First-principles data

[WC] antifluorite Mg2Ge (space group Fm-3m): energy of formation = -0.29 eV/atom; vs experimental value: formation enthalpy = -115 kJ/mol (CaF2 type (C1), 298 K)
[DFT-PBE] MgZnO2 (space group P4/mmm), +2% biaxial strain in the (001) plane (remark: without LO-TO splitting): top optical phonon = 508 cm-1
[PET-OMat-S (machine-learned potential)] hexagonal RuZrC (space group P-62m): volume = 12.8 Å³/atom
[DFT-PBE] trigonal MoSSe (space group P3m1): theoretical band gap = 0.36 eV; vs experimental value: MoSSe (P3m1): optical gap = 1.68 eV (film, 1 layer, photoluminescence)
[GFN1-xTB (tight binding)] rhombohedral ZrSi3C2Ge2 (space group R3m), at p = 12 GPa: volume = 15.0 Å³/atom
[DFT-PBEsol] orthorhombic VLuO3 (space group Imma): density = 8.304 g/cm³, mean distance to the nearest neighbour = 2.016 Å, lattice constant a = 5.378 Å, lattice constant b = 7.700 Å, lattice constant c = 5.291 Å, mean distance from the Lu site to its 5 nearest neighbours = 2.225 Å
[DFT-PBE] cubic IrSi (space group P213): shear modulus (Hill average) = 84.51 GPa, Young's modulus (Hill average) = 227.6 GPa, elastic constant C11 = 353.9 GPa, elastic constant C12 = 193.7 GPa, elastic constant C44 = 87.57 GPa
[DFT-r2SCAN] orthorhombic CdS2V2O10 (space group Fddd): net moment = 0.25 μB/atom
[DFT-PBEsol] orthorhombic Ru3NbTaTi (space group Pmm2), -2.25% biaxial (001) strain at constant perpendicular cell length: density of states within about 0.4 eV of the Fermi level = 0.727 states/eV per atom, energy relative to the unstrained cell = 28.01 meV/atom, mean in-plane stress, positive in tension = -14.19 GPa
[rVV10] trigonal Zr2SeTe3 (space group P3m1): density of states within about 0.4 eV of the Fermi level = 0.421 states/eV per atom
[RPBE] CsGeI2Br (space group Pmmm): theoretical band gap = 1.73 eV
[DFT-PBEsol] tetragonal TaHf2C3 (space group I4/mmm): energy of formation = -0.93 eV/atom
[PW91] rhombohedral Al8C4S3O (space group R3m), +0.5% equibiaxial strain in (0001): theoretical band gap = 0.37 eV
[DFT (LDA)] orthorhombic CoMoNb (space group Ima2): energy of formation = -0.12 eV/atom
[DFT-PBE] hexagonal AlInCu2Fe2 (space group P-6m2): density = 7.507 g/cm³, mean distance to the nearest neighbour = 2.451 Å, lattice constant a = 4.286 Å, lattice constant c = 5.293 Å, mean distance from the Fe site to its 14 nearest neighbours = 2.785 Å
[DFT-PBEsol] AlBN2 (space group R3m), at 2.5 GPa: volume = 8.1 Å³/atom
[DFT-r2SCAN] NbAl2 (space group I4/mmm), on the lattice of MoAl2: density of states within about 0.2 eV of the Fermi level = 1.000 states/eV per atom, mean Fermi velocity = 3.455 10⁵ m/s
[DFT-PBEsol] CsMnI3 (space group P63/mmc), +3% biaxial strain in the (0001) plane, other dimensions held: net moment = 0.00 μB/atom
[DFT-PBE] β-Ge3N4 (space group P63/m): bulk modulus = 174 GPa; vs experimental value: bulk modulus = 218 GPa (β)
[GW (G₀W₀@PBE)] tetragonal ZrO2 (space group P42/nmc): theoretical band gap = 5.57 eV; vs experimental value: band gap = 5.8 eV (tetragonal)
[DFT (LDA)] CoPt (space group Pm-3m) (remark: doubtful: the cell is unstable against strain in DFT): elastic constant C11 = 153.1 GPa, elastic constant C12 = 314.1 GPa, elastic constant C44 = 157.1 GPa
[PET-OMat-S (machine-learned potential)] monoclinic GaAlNAs (space group Pm): lowest optical phonon at the zone centre (negative if imaginary) = 51.88 cm⁻¹
[DFT-PBEsol] L12 Pt3Ni (space group Pm-3m) (remark: doubtful): mean Fermi velocity = 2.953 10⁵ m/s
[DFT-PBE] orthorhombic Fe4YSi2 (space group Pmn21): lattice constant a = 3.751 Å, lattice constant b = 7.164 Å, lattice constant c = 7.055 Å